diamond cubic elemental tin, +0.8% biaxial strain parallel to (110) by r2SCAN meta-GGA -> volume 35.8 Å3/atom; vs observed: unstrained Sn (Fd-3m): volume 34.19 Å³/atom (diffraction)
L12 scandium trialuminide in Pm-3m, pressure: 15 GPa by LAK -> volume 15.2 Å3/atom
PtMo2Ti in P42/mmc by DFT (PBEsol) -> volume 15.3 Å3/atom
caesium auride in Pm-3m by PBE+D3(BJ) -> volume 38.4 Å3/atom; vs observed: volume 38.60 Å³/atom (293 K, diffraction)
hexagonal niobium diboride, pressure: 2 GPa by rev-vdW-DF2 -> volume 9.2 Å3/atom
hcp cadmium metal by PET-OMAD-S (machine-learned potential) -> volume 21.0 Å3/atom; vs observed: volume 21.59 Å³/atom (diffraction)
tetragonal diplatinum silicide, +1% biaxial strain parallel to (001) by r2SCAN meta-GGA -> volume 15.6 Å3/atom; vs observed: unstrained Pt2Si (I4/mmm): volume 15.49 Å³/atom (diffraction)
rock salt calcium monotelluride in Fm-3m by DFT-LDA -> volume 30.1 Å3/atom; vs observed: volume 31.93 Å³/atom (diffraction)
Mg2CdS3 in I-4m2 by rev-vdW-DF2 -> volume 24.3 Å3/atom
Ir2N in Fm-3m by r2SCAN meta-GGA -> volume 12.6 Å3/atom
B2 RuZr in Pm-3m, +3% biaxial strain parallel to (001) by r2SCAN meta-GGA -> volume 18.1 Å3/atom; vs observed: unstrained RuZr (Pm-3m): volume 17.16 Å³/atom (diffraction)
B3N2As in I-4m2, +0.8% biaxial strain parallel to (001) by PET-MAD-S 1.6 (machine-learned potential) -> volume 8.1 Å3/atom
TiHfCN in P4/mmm by DFT-LDA -> volume 10.5 Å3/atom
orthorhombic iron disulphide, uniaxial strain ∥ [001]: +1.5% by DFT-LDA -> volume 13.0 Å3/atom; vs observed: unstrained FeS2 (Pnnm): volume 13.61 Å³/atom (diffraction)
AlCuAg in P3m1 by DFT (PBEsol) -> volume 14.5 Å3/atom
Ca4TeSe3 in Pm-3m by PET-OMAD-S (machine-learned potential) -> volume 26.8 Å3/atom
CaCN2 in R-3m, +1.5% uniaxial strain along [0001] by DFT (PBEsol) -> volume 14.3 Å3/atom; vs observed: unstrained CaCN2 (R-3m): volume 14.54 Å³/atom (diffraction)
cubic dimagnesium silicide by PET-OMAD-S (machine-learned potential) -> volume 21.1 Å3/atom; vs observed: volume 21.22 Å³/atom (diffraction)
CsCl-type YRh by rev-vdW-DF2 -> volume 19.7 Å3/atom; vs observed: volume 19.77 Å³/atom (diffraction)
Cu3Au-type Ir3V by DFT-LDA -> volume 13.5 Å3/atom; vs observed: volume 13.83 Å³/atom (diffraction)
3R delafossite CuYO2 by PET-OMAD-S+D3(BJ) (machine-learned potential) -> volume 14.8 Å3/atom
half-Heusler LuPtSb in F-43m by DFT-LDA -> volume 21.7 Å3/atom
LiBSiO4 in I-4 by DFT (PBEsol) -> volume 9.5 Å3/atom; vs observed: volume 9.29 Å³/atom (diffraction)
NbRuN2 in P-6m2 by r2SCAN meta-GGA -> volume 10.5 Å3/atom
AlGaN2 in P4/mmm, uniaxial strain ∥ [001]: -2% by r2SCAN meta-GGA -> volume 8.8 Å3/atom
MgK2F4 in I4/mmm by SevenNet-l3i5 (machine-learned potential) -> volume 15.5 Å3/atom
zinc blende aluminium phosphide in F-43m, +1% biaxial strain parallel to (001) by DFT (PBE) -> volume 21.1 Å3/atom
NbTi in Pm-3m by PBEsol+SOC -> volume 16.8 Å3/atom
Ruddlesden-Popper dibarium stannate by DFT-LDA -> volume 15.8 Å3/atom; vs observed: volume 16.17 Å³/atom (diffraction)
niobium(IV) carbide in P63/mmc by SCAN -> volume 11.4 Å3/atom; vs observed: NbC (Fm-3m): volume 11.16 Å³/atom (diffraction)
hexagonal lanthanum(III) oxide, pressure: 8 GPa by r2SCAN meta-GGA -> volume 15.4 Å3/atom; vs observed: La2O3 (Ia-3) at ambient pressure: volume 18.62 Å³/atom (diffraction)
AlBaGeH in P3m1, -1% biaxial strain parallel to (0001) by DFT (PBEsol) -> volume 20.5 Å3/atom; vs observed: unstrained AlBaGeH (P3m1): volume 21.32 Å³/atom (300 K, diffraction)